DFT (PBE) gives ZnSe (P42/mnm, No. 136) a volume of 25 Å³ per atom. In the lab, ZnSe (F-43m) shows a volume of 22.55 Å³/atom (diffraction).